DFT results

Al4P3As (Amm2) by SevenNet-l3i5 (machine-learned potential) → enthalpy of formation -0.6 eV/atom
YTaO4 (P-4m2, #115) by HSE06@PBE → calculated minimum direct band gap 4.768 eV [lab value: YTaO4 (C2/c): optical gap = 5.0 eV (single crystal, absorption edge from Tauc plots of polarized transmittance)]
γ-Si3N4 by SCAN (remark: doubtful: it includes the strain energy of another functional's geometry) → relative energy E_rel (reference: P63/m structure) 160.1 meV atom⁻¹
YScO3 (P3m1, #156) by WC → volume 12 Å³/atom
TaMoS4 (P-6m2, #187), (0001) plane strained biaxially by -2% by PBE+D3(BJ) → DOS within ~0.2 eV of EF 0.385 states/eV per atom, strain energy 13.39 meV atom⁻¹, average in-plane stress (tensile positive) -5.901 GPa
Sc6RhTe2 (P-62m, #189) by GGA-PBEsol → mass per unit volume 5.437 g/cm3, mean distance to the closest neighbouring atom 2.843 Å, a-axis lattice constant 7.705 Å, cell parameter along the c axis 3.730 Å, average distance from the Rh site to its 6 nearest neighbors 2.643 Å [lab value: a = 7.74 Å (polycrystal, 295 K, powder X-ray diffraction)]
Ti2NO (R-3m, #166) by SevenNet-0 (machine-learned potential) → enthalpy of formation -2.2 eV/atom
LuYbAl2O6 (P-3m1, #164) by MACE-MPA-0 (machine-learned potential) (remark: without LO-TO splitting) → maximum zone-center phonon frequency (no LO-TO splitting) 718 cm⁻¹
TiNbAl4 (Amm2, #38) by PET-OMAD-S (machine-learned potential) → enthalpy of formation -0.3 eV/atom
Pt4Zn3Ga3 (P2/m, #10) by PET-OMAD-S (machine-learned potential) (remark: without LO-TO splitting) → maximum zone-center phonon frequency (no LO-TO splitting) 240 cm⁻¹
NbReS2Se2 (P-6m2, #187), P = 6 GPa by GGA-PBE (remark: doubtful) → DOS(EF) 0.559 states/eV per atom
CuPt-ordered Ga0.5Al0.5As (R3m, #160), uniaxially strained by -3% along [1-100] by GFN1-xTB (tight binding) → softest optical mode frequency at q = 0 (negative if unstable) 39.88 cm⁻¹
Mg3CdZn2Te6 (P3m1, #156) by PBE0@PBE → calculated energy gap 2.7 eV
Ag3As (Pmm2, #25), +2% equibiaxial strain in (001), other strain components zero by rev-vdW-DF2 → DOS within ~0.2 eV of EF 0.319 states/eV per atom, ⟨vF⟩ 6.989 10⁵ m/s, strain energy 8.460 meV atom⁻¹, average in-plane stress (tensile positive) 3.512 GPa
zinc blende BP, uniaxially strained by -3% along [110] by r²SCAN → volume 11 Å³/atom [lab value: unstrained BP (F-43m): volume = 11.77 Å³/atom (diffraction)]
Ti4C3N (Pm-3m) by GFN1-xTB (tight binding) → bulk modulus 266 GPa
LaIn2N3 (P-3m1) by r2SCAN+rVV10+SOC → softest optical mode frequency at q = 0 (negative if unstable) 73.44 cm⁻¹
ScCu2InO4 (P-3m1) by LDA (remark: doubtful) → hole eff. mass (directional harmonic avg.) 1.308 m_e
ScHfCu2 (Pm) by GGA-PBEsol → mass per unit volume 8.792 g/cm3
hexagonal BN, (0001) plane strained biaxially by -3% by LDA → CBM effective mass 0.51 m_e
SiO2 (C2221, #20), (001) plane strained biaxially by -1% by r²SCAN → largest O–ligand distance in the first coordination shell 1.615 Å, perpendicular strain ε⊥ along the (001) normal 0.021 %
BiSb (R3m, #160) by rVV10 → softest optical mode frequency at q = 0 (negative if unstable) 89.78 cm⁻¹
Zn3S2Te (P3m1, #156) by GGA-PBE (remark: doubtful: the gap is so narrow that the bands may be inverted) → CBM effective mass 0.11 m_e
TiSi6C7 (R3m, #160), (0001) plane strained biaxially by -1.5% by GGA-PBEsol → perpendicular strain ε⊥ along the (0001) normal 0.452 %